CoAuAgGa (P4mm) by PET-OMat-S (machine-learned potential) → shear modulus (Hill average) 28.22 GPa, Young's modulus (Hill average) 78.16 GPa, elastic constant C11 137.1 GPa, elastic constant C12 93.21 GPa, elastic constant C13 107.7 GPa, elastic constant C33 127.7 GPa
titanium tantalum silicide TiTaSi₄ (F222) by GGA-PBE → density of states within about 0.2 eV of the Fermi level 0.247 states/eV per atom
yttrium scandium nitride YSc₂N₃ (P-3m1) by GGA-PBEsol → volume 12.2 Å³ per atom
lanthanum iridium silicide LaIrSi₃ (I4mm) by r²SCAN → lattice constant a 4.287 Å, lattice constant c 9.868 Å [experiment: a = 4.278, c = 9.831 Å (BaNiSn3-type tetragonal, 300 K, powder neutron diffraction)]
ordered BeTe₀.₇₅Se₀.₂₅ (P-43m) by GGA-PBEsol → highest zone-centre vibration of the computed cell 567.0 cm⁻¹, energy of mixing from BeTe and BeSe in the F-43m structure 26.34 meV/atom
ordered Al₀.₅Ga₀.₅P₀.₂₅As₀.₇₅ (Pm), neutral Al antisite on the As site (Al(As)) (site 1 of 3), 32-atom supercell, elemental reference states by GGA-PBEsol (remark: doubtful) → defect formation energy 2.98 eV
fluorite-type Al₂Cu (Fm-3m), Ge atom occupying an Al lattice site (Ge(Al)), Ge doping level: 12.5% by DFT-LDA (remark: doubtful) → density of states within about 0.4 eV of the Fermi level 0.289 states/eV per atom
P-AuBr, two-dimensional crystal, thickness 1 layer by r2SCAN+D3(BJ) → electron affinity 3.21 eV
calcite (CaCO₃) by PBEsol+D3 → hole mass (harmonic mean over directions) 2.304 m_e
Zr₂CS MAX phase by LAK → density of states within about 0.4 eV of the Fermi level 0.230 states/eV per atom
CaC2-type YC₂ by GGA-PBEsol → energy of formation -0.24 eV per atom [experiment: formation enthalpy = -27 kcal/mol, or -0.39 eV/atom (298 K)]
lanthanum titanium oxide La₃TiO₆ (P-62m) by WC → density of states within about 0.4 eV of the Fermi level 0.462 states/eV per atom, spin polarisation near the Fermi level 43.37 %, largest spin moment on one atom 0.521 μB
In2GaPAs2 (Imm2) by GGA-PBE → energy of formation -0.26 eV per atom
ZrSiS (Cmme), at a (110) biaxial strain of +1.6% by GGA-PBEsol → lattice constant a 4.946 Å, lattice constant b 5.050 Å, lattice constant c 8.170 Å
3C-SiC, (110) surface plane, 6.2-Å-thick slab passivated with hydrogen by PBEsol+D3 → ionization potential 5.13 eV
indium gallium selenide In₅GaSe₆ (Cm) by PBE+D3(BJ) → hole mass (harmonic mean over directions) 0.109 m_e
Sn3SiC4 (P-43m), neutral C vacancy, 32-atom cell, from the pure elements by r²SCAN → defect formation energy 2.03 eV
ordered Mg₀.₂₅Zn₀.₁₂₅Cd₀.₆₂₅O (Pm) by MACE-MPA-0+D3(BJ) (machine-learned potential) → bulk modulus 104 GPa
tin niobium sulfide SnNbS₄ (P3m1), Al atom occupying a Nb lattice site (Al(Nb)), sublattice concentration 1/4 by rev-vdW-DF2 → substitution energy 0.53 eV
Sr2HfZrO6 (I4/m), N substituting for O (2-fold site), 1 in 18 by GGA-PBE → calculated widest gap near the Fermi level 2.953 eV, calculated gap between filled and empty levels 0.000 eV
δ-GaSe, two-dimensional crystal, N = 2 layers by PBE+D3(BJ) → ionization potential 5.46 eV [experiment: GaSe (P-6m2): ionisation energy = 5.4 eV (ultraviolet photoemission in ultrahigh vacuum)]
ordered Ta₀.₅Nb₀.₅Cl₄ (C2) by MACE-MPA-0+D3(BJ) (machine-learned potential) → shear modulus (Hill average) 8.23 GPa, Young's modulus (Hill average) 20.67 GPa, highest zone-centre vibration of the computed cell 376.5 cm⁻¹, energy of mixing from NbCl4 and TaCl4 in the C2/m structure -2.347 meV/atom
nickel vanadium oxide NiV₂O₆ (C2/m), two-dimensional crystal, N = 2 layers by DFT-LDA → electron affinity 5.92 eV
SnSi₅C₆ (P3m1), Al atom occupying a Sn lattice site (Al(Sn)), sublattice concentration 1/4 by r²SCAN (remark: doubtful: it includes the strain energy of another functional's geometry) → substitution energy -2.57 eV
Pd-Cu-Sn compound Pd₃CuSn₄ (P-3m1), (10-10) surface plane, slab thickness = 10.7 Å by r2SCAN+D3(BJ)-ATM → density of states within about 0.2 eV of the Fermi level 0.359 states/eV per atom
wurtzite ZnO (P63mc), (10-10) surface, 5.6 Å film by PET-OMat-S+D3(BJ) (machine-learned potential) → surface energy 1.09 J/m²
NiAs-type CrSb (P6₃/mmc), (11-20) surface plane, slab thickness = 4.0 Å by GGA-PBEsol → work function 5.15 eV
trigonal Te, (10-11) surface plane, slab thickness = 5.3 Å by GGA-PBEsol → work function 4.60 eV [experiment: Te (P3121): work function = 4.7 eV (polycrystal, preferred literature value)]
breithauptite (NiSb), (10-10) surface plane, slab thickness = 6.9 Å by GGA-PBE → density of states within about 0.2 eV of the Fermi level 0.914 states/eV per atom
CeRuPO (P4/nmm) by GGA-PBEsol → spin polarisation near the Fermi level 58.67 %, largest spin moment on one atom 0.483 μB
SiO₂ (Cc), (010) surface plane, slab thickness = 13.1 Å by GGA-PBEsol → surface energy 1.86 J/m² [experiment: SiO2 (phase not stated): mean surface energy = 0.287 J/m² (surface free energy in vacuo)]
ReSSe, sheet by SCAN → density of states within about 0.4 eV of the Fermi level 0.557 states/eV per atom